Computed values

| Formula | Symmetry | Theory | Atomic volume [Å3/atom] | experiment |
|---|---|---|---|---|
| Pt5Pd3 | P4/mmm | r²SCAN | 15.1 | - |
| Ge | P43212 | PBEsol | 20.5 | volume 20.45 Å³/atom (diffraction) |